First-principles data

formula & space group & case & method & remark & result & expt. \\
\hline
CuGa4MnSe8 & R3m & - & r2SCAN meta-GGA & - & V/N 22 Å³ per atom & - \\
tricobalt nitride & P6322, No. 182 & biaxial ε_∥ = -0.8%, (10-10) plane & GGA-PBEsol & - & V/N 9 Å³ per atom & - \\
BiLaPb2O6 & C2/m, No. 12 & - & r2SCAN meta-GGA & - & E_f -1.8 eV atom⁻¹ & - \\
RhIrMoTa & Pmmm, No. 47 & in the unit cell of WMoIrRh & OFR2 & - & calculated energy band gap 0.0 eV & - \\
NiCo6Ti5 & Immm, No. 71 & 3 GPa & DFT-LDA & - & density of states within about 0.4 eV of the Fermi energy 0.808 states/eV per atom & - \\
Al6NbTi & Cmme, No. 67 & - & rev-vdW-DF2 & - & optical reflectance for 589 nm light 51.49 %; RI at 589 nm 4.634; extinction coefficient κ (λ = 589 nm) 2.543; RI at 193 nm 0.842; extinction coefficient κ (λ = 193 nm) 3.189 & - \\
scandium arsenate & P21/c, No. 14 & - & SevenNet-l3i5 (machine-learned potential) & - & E_f -2.1 eV atom⁻¹ & - \\
Mn3Ge & I4/mmm, No. 139 & - & GGA-PBEsol & - & calculated energy band gap 0.0 eV & Mn3Ge (phase not stated): band gap 0 eV (a metal, no gap) \\
Cs3InF4 & R3m & - & HSE06+BSE & - & binding energy of the first direct exciton 1.214 eV; lowest dipole-allowed exciton energy 3.309 eV; BSE refractive index at 589 nm 1.924 & - \\
pyrochlore V2Lu2O7 & - & 8 GPa & vdW-DF2 & - & density of states within about 0.4 eV of the Fermi energy 0.396 states/eV per atom; degree of spin polarisation around E_F 92.79 %; maximum spin magnetic moment on a single atom 0.958 Bohr magnetons & V2Lu2O7 (Fd-3m) at ambient pressure: ordered moment 0.97 μB (powder, for V, 5 K, SQUID saturation moment per V) \\
Co2Ta2SiGe & Pm, No. 6 & - & r2SCAN meta-GGA & - & density of states within about 0.2 eV of the Fermi energy 0.676 states/eV per atom & - \\
C9H7As3 & P-1, No. 2 & - & r2SCAN+D3(BJ) & - & softest optical mode frequency at q = 0 (negative if unstable) 24.80 cm^-1 & - \\
BiZrSc & P4/nmm, No. 129 & - & HSE06 hybrid DFT & - & E_f -0.6 eV atom⁻¹ & - \\
Al5Ag4Ni & P3m1, No. 156 & - & EAM (force field) & doubtful: it relaxed to a cell whose proportions differ from the given one's by over 8%; without LO-TO splitting & top zone-centre optical mode 291 cm^-1 & - \\
MgZn2O3 & I-4m2 & +2% biaxial strain in the (110) plane, other dimensions held & GGA-PBEsol & - & softest optical mode frequency at q = 0 (negative if unstable) 113.7 cm^-1 & - \\
carbon diselenide & P42/mnm, No. 136 & initialized in the P41212 phase & HSE06+D3 & - & volumetric mass density 2.655 g/cm³; mean NN distance 1.688 angstrom; lattice parameter a 6.870 angstrom; c-axis lattice parameter 4.504 angstrom; minimum distance from C to any other atom 1.688 angstrom & - \\